DFT results

Formula; Space group; Case; Method; Remark; Highest Γ-point phonon frequency [cm⁻¹]; measured
orthorhombic CuSr2O3; Immm; -1% biaxial strain in the (010) plane; r2SCAN; without LO-TO splitting; 508; -
cinnabar HgTe; -; -; PBEsol; without LO-TO splitting; 165; HgTe (zinc blende, F-43m): highest zone-centre phonon 116 cm⁻¹ (film, 1.5 K, resonant Raman scattering)